Computed values

compound	symmetry	case	method	result	measured
Ag2MnWO6	R3	-	hybrid DFT (HSE06)	threshold energy for strong absorption (10 per micrometer) 2.877 eV; reflectance (589 nm) 21.27 %; RI at 589 nm 2.712; optical extinction coefficient at a wavelength of 589 nm 0.000; RI at 193 nm 1.784; optical extinction coefficient at a wavelength of 193 nm 1.294	-
Co2PtCu	P4mm	-	DFT (PBEsol)	D_calc 13.09 g cm⁻³; avg. NN distance r_NN 2.475 Å; a-axis length 2.638 Å; c-axis length 6.865 Å; ⟨d⟩ from the Pt site to its 12 NNs 2.631 Å	-
MoWCoAl6	P2	-	PET-OMat-S (machine-learned potential)	wavenumber of the lowest-lying optical phonon at the Brillouin zone centre (negative if imaginary) -60.21 cm^-1	-
Mg3HfCo8	P3m1	-	DFT (PBEsol)	volume 12.7 Å^3/atom	-
C6H18Cr2N12	R-3	at 2 GPa	DFT-LDA	maximum site-projected spin moment 2.913 Bohr magnetons	-
YRh2Zn3	P6/mmm	-	r2SCAN+rVV10	volume 16.3 Å^3/atom	-
rocksalt LaS	Fm-3m	-	AM05	bulk modulus B_0 88 GPa	bulk modulus 89 GPa (powder, synchrotron X-ray diffraction in a diamond anvil cell)
TeS	P6_3mc	-	WC	density of states within about 0.2 eV of the Fermi energy 0.394 states/eV per atom; Fermi velocity averaged over the Fermi surface 2.641 10⁵ m/s	-